crystal & space group & system & functional & remark & result & measured \\
\hline
rhombohedral YbFe2O4 & #166 & - & RPBE & - & net magnetic moment 0.07 μB per atom & - \\
delafossite LaCuO2 & #166 & - & LAK & - & formation energy -2.59 eV per atom & - \\
orthorhombic BaBr2 & #62 & - & PBE+D3 & - & formation energy -2.30 eV per atom & formation enthalpy -757.3 kJ/mol (298 K) \\
P-phase NaNbO3 & #57 & - & vdW-DF2 & - & formation energy -2.85 eV per atom & formation enthalpy -1315.9 kJ/mol (298 K) \\
tetragonal Ba2Cu3O4Cl2 & #139 & - & PBEsol & - & formation energy -1.57 eV per atom & - \\
orthorhombic I & #64 & - & vdW-DF2 & - & longitudinal speed of sound 2.05 km/s; transverse speed of sound 1.15 km/s; Debye temperature 93.0 K & Debye temperature 105 K (calorimetric, at T about half the Debye temperature) \\
LiNbO3-type LiTaO3 & - & - & r2SCAN & - & formation energy -2.95 eV per atom & formation enthalpy -1419.2 kJ/mol (hexagonal, 298 K) \\
NaVSi2O6 & C2/c & - & vdW-DF-cx & - & formation energy -2.61 eV per atom & - \\
CuSO4 & Pnma & - & optB86b-vdW & in its own antiferromagnetic order & net magnetic moment 0.00 μB per atom & - \\
B2 RuAl & #221 & - & r2SCAN & - & formation energy -0.71 eV per atom & formation enthalpy -124 kJ/mol, or -0.643 eV per atom (give or take 0.017, by direct synthesis calorimetry) \\
A15 Cr3Si & - & - & r2SCAN+rVV10 & in its own antiferromagnetic order & net magnetic moment 0.00 μB per atom & - \\
Li3N & P6/mmm & - & r2SCAN & - & volume 11.0 Å³ per atom & volume 11.36 Å³/atom (diffraction) \\
orthorhombic LaNi & #63 & - & rev-vdW-DF2 & - & volume 22.4 Å³ per atom & - \\
otavite (CdCO3) & #167 & - & revPBE+D3 & - & calculated least direct gap 3.78 eV & - \\
orthorhombic RuGa2 & #70 & - & vdW-DF3-opt2 & - & calculated band gap 0.11 eV & band gap 0.42 eV (thermal gap) \\
cubic Co3O4 & - & - & r2SCAN+D4 & - & volume 9.2 Å³ per atom & volume 9.43 Å³/atom (301 K, diffraction) \\
C15 ZrZn2 & - & - & BEEF-vdW & - & longitudinal speed of sound 5.00 km/s; transverse speed of sound 2.89 km/s; Debye temperature 371 K & Debye temperature 327 K (cubic Laves phase, MgCu2 type, polycrystal, calorimetric, at 0 K, zero field) \\
monoclinic Ba2ZnSi2O7 & #15 & - & PBEsol & - & formation energy -2.82 eV per atom & - \\
monoclinic Sr2YbNbO6 & #14 & - & PBE0 & - & lattice constant a 5.774 Å; lattice constant b 5.833 Å; lattice constant c 10.001 Å; cell angle β 125.06 degrees & a = 5.79, b = 5.817 Å (295 K, neutron powder diffraction, on the paper's own axes) \\
Ba4Cu3Ge20 & Pm-3n & - & optB86b-vdW & - & lattice constant a 10.698 Å & a = 10.676 Å (diffraction) \\
monoclinic H4B2O4 & #14 & - & r2SCAN & - & volume 8.9 Å³ per atom & volume 8.98 Å³/atom (273 K, diffraction) \\
zircon DyVO4 & - & - & PBE & - & elastic constant C33 299 GPa; elastic constant C44 44.9 GPa; elastic constant C66 18.4 GPa & C66 15 GPa (tetragonal I4_1/amd, 298 K, Brillouin scattering) \\
trigonal Pt2Al3 & #164 & - & r2SCAN & - & lattice constant a 4.211 Å; lattice constant c 5.189 Å & a = 4.207, c = 5.173 Å (Ni2Al3 type, powder XRD with LaB6 standard) \\
Mo2BC & Cmcm & - & B3LYP & - & elastic constant C33 586 GPa; elastic constant C44 163 GPa; elastic constant C66 176 GPa & - \\
cubic AuGa2 & #225 & - & HSE06 & - & volume 19.2 Å³ per atom & volume 18.57 Å³/atom (diffraction) \\
alpha-CsCl & Pm-3m & - & r2SCAN0 & - & electronic permittivity 2.63 & electronic permittivity 2.6 \\
alpha-ZnMoO4 & - & - & revPBE & - & static dielectric constant 9.7 & static permittivity 8.67 (ceramic, microwave frequency) \\
monoclinic Rb4Ge(P2S6)2 & #15 & lattice parameters and atomic positions from r2SCAN+rVV10 & r2SCANh & - & calculated least direct gap 3.12 eV & - \\
monoclinic BiCdO2Cl & #11 & - & r2SCAN, corrected for spin-orbit coupling & - & formation energy -1.30 eV per atom & - \\
orthorhombic CaTaO2N & #26 & - & PBE & - & formation energy -2.40 eV per atom & - \\
hexagonal YAuGe & #186 & - & vdW-DF3-opt2 & - & longitudinal speed of sound 4.06 km/s; transverse speed of sound 2.16 km/s; Debye temperature 261 K & Debye temperature 289 K (calorimetric, T^3 term of the low-temperature specific heat) \\
trirutile-type MgTa2O6 & - & - & BLYP & - & volume 12.0 Å³ per atom & volume 11.38 Å³/atom (diffraction) \\